Calculated properties

orthorhombic Ag$_{5}$NiSn$_{2}$ (Pmm2) (-2% uniaxial deformation along [100]) was studied in LDA, where its lattice constant a equals 4.474 Å, its lattice constant b equals 5.746 Å, its lattice constant c equals 5.152 Å, its density equals 10.47 g/cm³, its mean distance to the nearest neighbour equals 2.750 Å and its shortest distance from Ni to its first shell of neighbours equals 2.650 Å.
Within PBEsol, rhombohedral ordered In$_{0.8}$Ga$_{0.2}$P$_{0.2}$As$_{0.8}$ (R3m) (+1.2% uniaxial deformation along [0001]) is found to have a lattice constant a of 4.206 Å, a lattice constant c of 52.32 Å, a density of 5.343 g/cm³, a mean distance to the nearest neighbour of 2.553 Å, a shortest distance from P to its first shell of neighbours of 2.374 Å and a longest distance from P to its first shell of neighbours of 2.569 Å.
Within PBE, trigonal MnNiAs$_{2}$ (P-3m1) ((0001) in-plane biaxial strain of -2.4%) (remark: not the ground state) is found to have a lattice constant a of 3.488 Å, a lattice constant c of 5.547 Å, a density of 7.487 g/cm³, a mean distance to the nearest neighbour of 2.431 Å, a shortest distance from Ni to its first shell of neighbours of 2.417 Å and a longest distance from Ni to its first shell of neighbours of 2.774 Å.
orthorhombic HfZr$_{2}$TaMo$_{2}$ (Imm2) ((001) in-plane biaxial strain of -1.5%) was studied in PBEsol, where its lattice constant a equals 5.149 Å, its lattice constant b equals 5.646 Å, its lattice constant c equals 7.738 Å, its density equals 10.83 g/cm³, its mean distance to the nearest neighbour equals 2.795 Å and its shortest distance from Zr to its first shell of neighbours equals 2.718 Å.
VWN2 (Pmm2) (-0.8% uniaxial strain along [001]) was studied in r2SCAN, where its lattice constant a equals 2.764 Å, its lattice constant b equals 2.822 Å, its lattice constant c equals 4.815 Å, its density equals 11.62 g/cm³, its mean distance to the nearest neighbour equals 2.114 Å and its shortest distance from V to its first shell of neighbours equals 2.109 Å.
TmMnAl3 (Pnma) was studied in PBE, where its lattice constant a equals 8.338 Å, its lattice constant b equals 3.975 Å and its lattice constant c equals 10.85 Å.
Within PBE, CoNi2Cu4 (Imm2) (+0.75% uniaxial strain along [010]) is found to have a lattice constant a of 2.497 Å, a lattice constant b of 3.663 Å, a lattice constant c of 17.61 Å, a density of 8.876 g/cm³, a mean distance to the nearest neighbour of 2.476 Å and a shortest distance from Co to its first shell of neighbours of 2.464 Å.
orthorhombic FeSe$_{2}$ was studied in PBE, where its lattice constant a equals 4.809 Å, its lattice constant b equals 5.788 Å, its lattice constant c equals 3.606 Å, its density equals 7.075 g/cm³, its mean distance to the nearest neighbour equals 2.372 Å and its shortest distance from Se to its first shell of neighbours equals 2.372 Å. Experimentally, it has a = 4.801, b = 5.787, c = 3.586 Å (single crystal, on the paper's own axes) and a density of 7.134 g/cm³ (ferroselite, 298 K, X-ray cell volume).
Within PBEsol, CaBrCl (P2/m) (-1.2% biaxial strain in the (001) plane) is found to have a lattice constant a of 6.448 Å, a lattice constant b of 4.172 Å, a lattice constant c of 6.649 Å, a density of 2.894 g/cm³, a mean distance to the nearest neighbour of 2.768 Å and a shortest distance from Br to its first shell of neighbours of 2.850 Å.
Within PBE+D3(BJ), monoclinic ordered W$_{0.5}$Mo$_{0.5}$S$_{1.75}$Se$_{0.25}$ (Pm) (-1% uniaxial deformation along [010]) is found to have a lattice constant a of 5.495 Å, a lattice constant b of 3.136 Å, a lattice constant c of 12.22 Å, a density of 6.805 g/cm³, a mean distance to the nearest neighbour of 2.409 Å and a shortest distance from W to its first shell of neighbours of 2.396 Å.
Within PBE, tetragonal NbZrO$_{4}$ (P-4m2) is found to have a lattice constant a of 3.594 Å, a lattice constant c of 5.177 Å, a density of 6.162 g/cm³, a mean distance to the nearest neighbour of 2.059 Å, a shortest distance from O to its first shell of neighbours of 2.044 Å and a longest distance from O to its first shell of neighbours of 2.073 Å.
Within PBEsol, orthorhombic CoNi$_{4}$Si$_{10}$ (Immm) ((100) in-plane biaxial strain of -1%) is found to have a lattice constant a of 3.833 Å, a lattice constant b of 5.287 Å, a lattice constant c of 18.80 Å, a density of 5.008 g/cm³, a mean distance to the nearest neighbour of 2.293 Å and a shortest distance from Ni to its first shell of neighbours of 2.292 Å.
orthorhombic ordered NiGe$_{0.5}$Si$_{0.5}$ (Pmc2$_{1}$) was studied in PBE, where its lattice constant a equals 3.410 Å, its lattice constant b equals 5.749 Å, its lattice constant c equals 5.299 Å, its density equals 6.974 g/cm³, its mean distance to the nearest neighbour equals 2.319 Å and its shortest distance from Si to its first shell of neighbours equals 2.291 Å.
Within PBE, trigonal ordered Al$_{0.5}$Ga$_{0.5}$P (P3m1) (under 6 GPa pressure) is found to have a lattice constant a of 3.798 Å, a lattice constant c of 6.257 Å, a density of 3.371 g/cm³, a mean distance to the nearest neighbour of 2.330 Å and a mean distance from the Al site to its 4 nearest neighbours of 2.331 Å.
Within PBEsol, cubic Si$_{4}$GeC$_{3}$ (P-43m) is found to have a lattice constant a of 4.654 Å, a density of 3.640 g/cm³ and a mean distance to the nearest neighbour of 1.991 Å.
rhombohedral ScGaO$_{3}$ (R3c) was studied in PBEsol, where its lattice constant a equals 5.174 Å, its lattice constant c equals 13.73 Å, its density equals 5.090 g/cm³ and its mean distance to the nearest neighbour equals 1.960 Å.
Within LDA, Sr3ZrHfTiO9 (Amm2) is found to have a lattice constant a of 4.008 Å, a lattice constant b of 5.666 Å, a lattice constant c of 17.10 Å, a density of 6.197 g/cm³, a mean distance to the nearest neighbour of 2.101 Å and a shortest distance from Zr to its first shell of neighbours of 2.020 Å.
Within PBEsol, orthorhombic ordered Sn$_{0.5}$Ge$_{0.5}$ (F222) is found to have a lattice constant a of 3.039 Å, a lattice constant b of 7.617 Å, a lattice constant c of 23.52 Å, a density of 7.002 g/cm³, a mean distance to the nearest neighbour of 2.777 Å and a shortest distance from Sn to its first shell of neighbours of 2.834 Å.
Within PBEsol, GeSi2N4 (P21/m) (+1% biaxial strain in the (010) plane) is found to have a lattice constant a of 7.825 Å, a lattice constant b of 2.952 Å, a lattice constant c of 7.851 Å, a density of 3.894 g/cm³, a mean distance to the nearest neighbour of 1.759 Å and a shortest distance from Si to its first shell of neighbours of 1.744 Å.
Within PBEsol, GaAl2P3 (P3m1) is found to have a lattice constant a of 3.861 Å, a lattice constant c of 9.456 Å, a density of 2.946 g/cm³, a mean distance to the nearest neighbour of 2.363 Å, a shortest distance from P to its first shell of neighbours of 2.359 Å and a longest distance from P to its first shell of neighbours of 2.371 Å.
Within PBE, Al3GaO6 (Cm) (+1.5% biaxial strain in the (010) plane) is found to have a lattice constant a of 12.28 Å, a lattice constant b of 2.962 Å, a lattice constant c of 5.806 Å, a density of 3.994 g/cm³, a mean distance to the nearest neighbour of 1.822 Å and a shortest distance from O to its first shell of neighbours of 1.776 Å.
tetragonal ordered InP$_{0.5}$As$_{0.5}$ (P-4m2) (-2% uniaxial deformation along [001]) was studied in PBEsol, where its lattice constant a equals 4.260 Å, its lattice constant c equals 5.858 Å, its density equals 5.242 g/cm³, its mean distance to the nearest neighbour equals 2.571 Å, its shortest distance from P to its first shell of neighbours equals 2.556 Å and its longest distance from P to its first shell of neighbours equals 2.556 Å.
rhombohedral ordered Na$_{0.6}$Li$_{0.4}$F (R-3m) (+1.5% uniaxial deformation along [0001]) was studied in PBEsol, where its lattice constant a equals 3.083 Å, its lattice constant c equals 38.94 Å, its density equals 2.764 g/cm³, its mean distance to the nearest neighbour equals 2.173 Å, its shortest distance from Li to its first shell of neighbours equals 2.109 Å and its longest distance from Li to its first shell of neighbours equals 2.109 Å.
Within PBE, tetragonal Ni$_{12}$Al$_{4}$C (P4/mmm) is found to have a lattice constant a of 3.670 Å and a lattice constant c of 14.01 Å.
Within PBE+D3(BJ), monoclinic ordered HfS$_{0.5}$SeTe$_{0.5}$ (Cm) is found to have a lattice constant a of 14.11 Å, a lattice constant b of 3.721 Å, a lattice constant c of 6.454 Å, a density of 7.427 g/cm³, a mean distance to the nearest neighbour of 2.637 Å and a β of the conventional cell of 117.1 °.
rhombohedral LaYAl$_{2}$O$_{6}$ (R32) (-2.4% uniaxial deformation along [0001]) was studied in PBE, where its lattice constant a equals 5.386 Å, its lattice constant c equals 12.69 Å, its density equals 5.902 g/cm³, its mean distance to the nearest neighbour equals 1.998 Å, its shortest distance from La to its first shell of neighbours equals 2.417 Å and its longest distance from La to its first shell of neighbours equals 2.417 Å.
Within PBEsol, orthorhombic SiO$_{2}$ (Ima2) is found to have a lattice constant a of 9.865 Å, a lattice constant b of 8.612 Å, a lattice constant c of 5.141 Å, a density of 1.827 g/cm³, a mean distance to the nearest neighbour of 1.616 Å and a shortest distance from O to its first shell of neighbours of 1.609 Å. When SiO2 (amorphous, fused quartz fiber) is measured, the density is 2.2 g/cm³.
Mn2PCl (P3m1) (no spin) was studied in PBEsol, where its lattice constant a equals 2.827 Å, its lattice constant c equals 7.373 Å, its density equals 5.736 g/cm³ and its mean distance to the nearest neighbour equals 2.194 Å.
tetragonal ordered Hf$_{0.25}$Zr$_{0.5}$Ti$_{0.25}$O$_{2}$ (P-42m) ((001) in-plane biaxial strain of -1.5%) was studied in PBE, where its lattice constant a equals 5.025 Å, its lattice constant c equals 5.155 Å, its density equals 6.849 g/cm³, its mean distance to the nearest neighbour equals 1.997 Å, its shortest distance from Ti to its first shell of neighbours equals 1.865 Å and its longest distance from Ti to its first shell of neighbours equals 1.865 Å.
Within r2SCAN, an atomically thin sheet of TiPtSe$_{2}$Te$_{2}$ (uniaxial Δa/a$_{0}$ = +2%, with a the shortest lattice vector) is found to have a lattice constant a of 3.820 Å, a lattice constant b of 6.245 Å, a mean distance to the nearest neighbour of 2.581 Å, a height between the outermost atoms of 3.416 Å, a shortest distance from Ti to its first shell of neighbours of 2.515 Å and a longest distance from Ti to its first shell of neighbours of 3.337 Å.
Within PBEsol, Li4SrSe2I2 (P4/mmm) (+1% uniaxial strain along [110]) is found to have a lattice constant a of 4.703 Å, a lattice constant c of 11.21 Å, a density of 3.532 g/cm³, a mean distance to the nearest neighbour of 2.681 Å, a shortest distance from Se to its first shell of neighbours of 2.476 Å and a longest distance from Se to its first shell of neighbours of 2.476 Å.
Co7Ge2Si2 (P3m1) was studied in LDA, where its lattice constant a equals 3.824 Å, its lattice constant c equals 9.637 Å, its density equals 8.355 g/cm³, its mean distance to the nearest neighbour equals 2.261 Å, its shortest distance from Si to its first shell of neighbours equals 2.215 Å and its longest distance from Si to its first shell of neighbours equals 2.554 Å.